When fcc Co is calculated with GGA-PBE, the stiffness matrix element C12 is 174.8 GPa, the stiffness matrix element C44 is 146.1 GPa, the maximum site-projected spin moment is 1.643 Bohr magnetons, the ν_H is 0.295, the v_L (polycrystal) is 6.227 km s⁻¹ and the transverse wave speed c_T in a polycrystalline solid is 3.356 km s⁻¹. Experimentally, it has a C12 of 160 GPa (298 K), a C44 of 92 GPa (298 K) and a Poisson's ratio of 0.337 (β (fcc), 298 K). Experimentally, Co (P63/mmc) has a longitudinal speed of sound of 5.73 km/s (298 K) and a transverse speed of sound of 3000 m/s. Experimentally, Co (cubic close-packed (fcc), nanocrystalline, Fm-3m) has an ordered moment of 1.8 μB (film, 21.6 nm, for Co, 300 K, SQUID magnetometry).